{"compound": "cubic TiS2", "space_group": "Fd-3m", "system": "-1% biaxial strain in the (110) plane", "method": "r2SCAN", "strain energy [meV per atom]": 1.721, "mean in-plane stress σ∥ (positive = tensile) [GPa]": -1.202}
{"compound": "Cr2NiCu", "space_group": "P4/mmm", "system": "on the lattice of Cr2PtCu", "method": "PBEsol+DMFT", "largest local d moment surviving at long times in the paramagnet [Bohr magnetons]": 3.688, "largest instantaneous d-shell magnetic moment [Bohr magnetons]": 3.900}
{"compound": "HgGaSe2", "space_group": "#140", "system": "at 8 GPa", "method": "GAM", "density of states within about 0.2 eV of the Fermi energy [states/eV per atom]": 0.427}
{"compound": "Ti4Co3IrBi4", "space_group": "#215", "method": "HSE06", "onset of the high-absorption region (α ≥ 10/μm) [eV]": 2.213, "power reflection coefficient at 589 nm [%]": 47.11, "imaginary refractive index (589 nm)": 0.197, "refractive index n (λ = 193 nm)": 1.860, "imaginary refractive index (193 nm)": 2.526}
{"compound": "NaAcPb2S4", "space_group": "#66", "method": "r2SCAN", "E_f [eV/atom]": -1.39}
{"compound": "β-TeO3", "method": "TPSSh", "computed band gap [eV]": 2.49, "measured": "band gap = 3.1 eV (reanalysis of a published diffuse reflectance spectrum)"}
{"compound": "Ge3S4Te2", "space_group": "#156", "system": "-0.5% biaxial strain in the (0001) plane", "method": "r2SCAN+D3(BJ)", "a [angstrom]": 3.438, "unit-cell edge length c [angstrom]": 19.38, "D_calc [g/cm^3]": 5.034, "mean nearest-neighbor separation [angstrom]": 2.529, "shortest S–neighbor distance in the first coordination shell [angstrom]": 2.386, "maximum distance from S to its first-shell neighbors [angstrom]": 2.419}
{"compound": "Zr5Sb", "space_group": "#65", "method": "HSE06", "computed band gap [eV]": 0.00}
{"compound": "C4H10N4S2", "space_group": "#14", "method": "LDA", "remark": "doubtful: it includes the strain energy of another functional's geometry", "E_f [eV/atom]": -0.28}
{"compound": "SrCa2Te3", "space_group": "C2/m", "system": "C2/m order", "method": "HSE06", "computed band gap [eV]": 2.38}
{"compound": "La4IrSeS2", "space_group": "#10", "system": "-1.2% uniaxial strain along [001]", "method": "PET-OMAD-S (machine-learned potential)", "volume per atom [A^3/atom]": 25.7}
{"compound": "C20H16Br4InS8Se8", "space_group": "#2", "system": "at 1 GPa", "method": "rVV10", "volume per atom [A^3/atom]": 15.1}
{"compound": "Cd8SeS3Te4", "space_group": "#6", "system": "at 4 GPa", "method": "PBEsol", "volume per atom [A^3/atom]": 27.7}
{"compound": "Al5Sc3", "space_group": "#65", "method": "PET-OMAD-S (machine-learned potential)", "remark": "without LO-TO splitting", "maximum zone-center phonon frequency (no LO-TO splitting) [cm⁻¹]": 303}
{"compound": "TiFePb", "space_group": "#194", "method": "r2SCAN", "remark": "not the ground state; doubtful", "net magnetization [μ_B/atom]": 0.56}
{"compound": "Cr4Al11", "space_group": "P-1", "method": "PBEsol", "volume per atom [A^3/atom]": 14.4}